Simulation summary

Mo3Au in Pm-3n by EAM (force field) => atomic volume 16.6 Å^3/atom
ordered Hf0.5Ti2.5Sn2 in P4/m, +1.5% biaxial strain in the (001) plane by r²SCAN => a 7.509 Å, c 3.561 Å, mass density 7.383 g/cm3, average nearest-neighbor distance 2.790 Å, shortest Sn–neighbor distance in the first coordination shell 2.760 Å, d_max from Sn to its first coordination shell 2.958 Å
Ba2Zn7Sn in P-4m2 by PET-OMat-S (machine-learned potential) => wavenumber of the lowest-lying optical phonon at the Brillouin zone centre (negative if imaginary) 33.34 cm-1
K2TlPO4 in Imm2, +1.5% biaxial strain in the (001) plane, other dimensions held by GGA-PBEsol => E_strained − E_unstrained 1.492 meV atom⁻¹, mean in-plane stress (negative in compression) 1.175 GPa
Ba5Sb2OTe in P4/mmm by MVS => calculated smallest valence-to-conduction band gap at the same k-point 1.155 eV
LaCl3 in P63/mmc by GGA-PBEsol => calculated E_gap 3.33 eV [experiment: LaCl3 (P63/m): optical gap 6.53 eV (10 K, luminescence excitation spectrum)]
SrLi2Ag in Cmcm by GGA-PBEsol => wavenumber of the lowest-lying optical phonon at the Brillouin zone centre (negative if imaginary) 44.06 cm-1
monoclinic BaBiO3 in C2/m, at 3 GPa by r²SCAN => calculated E_gap 0.30 eV
Tl2LiAgBr2Cl2 in Pmm2 by HSE => E_onset (α = 10 μm⁻¹) 4.053 eV, reflectance at 589 nm 14.23 %, refractive index at a wavelength of 589 nm 2.211, k at 589 nm 0.000, refractive index at a wavelength of 193 nm 2.302, k at 193 nm 1.454
Cs2N3Br in P4/mbm by HSE => calculated E_gap 5.28 eV
ordered MnSe0.5Te0.5 in P3m1 by HSE (remark: not the ground state) => GH 13.68 GPa, aggregate Young's modulus Y (VRH) 37.29 GPa, c11 64.88 GPa, c12 37.65 GPa, c13 33.69 GPa, c33 68.62 GPa
CBrN in Pmmn, at 1.5 GPa by rVV10 => wavenumber of the lowest-lying optical phonon at the Brillouin zone centre (negative if imaginary) 69.64 cm-1
Ga2Al4P3As3 in Pm, -1.5% biaxial strain in the (001) plane by MACE-MPA-0+D3(BJ) (machine-learned potential) => atomic volume 21.0 Å^3/atom
C4H6O2S2 in P-1 by r2SCAN+D4 => calculated E_gap 2.75 eV
Pb7SSe5Te in R3m by r²SCAN => atomic volume 29.8 Å^3/atom
PbMgAsO4F in C2/c by GGA-PBEsol => atomic volume 13.3 Å^3/atom
CH6N4O4 in P21/c, at 6 GPa by rVV10 => atomic volume 7.4 Å^3/atom [experiment: CH6N4O4 (P21/c) at ambient pressure: volume 9.09 Å³/atom (296 K, diffraction)]
Y2Zn2Pb in P4/mbm by HSEsol => calculated E_gap 0.00 eV
Ag4Ge in P4/nbm by PET-OMAD-S (machine-learned potential) => formation energy 0.14 eV atom⁻¹
RbMgLiTe2 in I-4m2 by AM05 => B0 17 GPa
Ag2CuAl5 in Cmmm, -1.5% biaxial strain in the (010) plane by EAM (force field) => E_strained − E_unstrained 2.716 meV atom⁻¹, mean in-plane stress (negative in compression) -1.827 GPa
CdSe in Fm-3m by HSEsol => atomic volume 22.2 Å^3/atom [experiment: CdSe (P63mc): volume 28.05 Å³/atom (diffraction)]
SrCaNi4F12 in C2/m, -1% biaxial strain in the (001) plane by PBEsol+DMFT => calculated E_gap 7.52 eV
ZrTeSe4 in C2/m by rev-vdW-DF2 (remark: without LO-TO splitting) => highest phonon wavenumber at q = 0 (without LO–TO splitting) 231 cm-1
Rb2K2ZnBi2 in R-3m by GGA-PBEsol => c33 29.92 GPa, c44 2.97 GPa, ν (Hill average) 0.296, polycrystalline longitudinal elastic wave velocity vl 2.235 km s⁻¹, polycrystalline transverse sound velocity 1.202 km s⁻¹, ΘD (elastic) 112.1 K
Ba2Cu2BiAs in P-6m2 by r²SCAN => atomic volume 28.0 Å^3/atom
WTa2VC3 in R3m by AM05 => D(E) averaged from about 0.2 eV below to about 0.2 eV above EF 0.427 states/eV per atom
La3Sb2Te in P63/mmc by PET-MAD-S 1.6 (machine-learned potential) => formation energy -1.66 eV atom⁻¹
Gd2CuO4 in I4/mmm, at 8 GPa by r²SCAN => D(E) averaged from about 0.2 eV below to about 0.2 eV above EF 0.095 states/eV per atom, spin polarisation near the Fermi level -5.69 %, maximum spin magnetic moment on a single atom 6.742 Bohr magnetons
PbTiH4 in R-3m by HISS => D(E) averaged from about 0.2 eV below to about 0.2 eV above EF 0.209 states/eV per atom
MnRhCoSi in F-43m by MACE-MPA-0 (machine-learned potential) => polycrystalline longitudinal elastic wave velocity vl 6.034 km s⁻¹, polycrystalline transverse sound velocity 2.903 km s⁻¹, ΘD (elastic) 419.9 K
C12H8N2Se4 in P-1 by r2SCAN+D3(BJ) => formation energy 0.13 eV atom⁻¹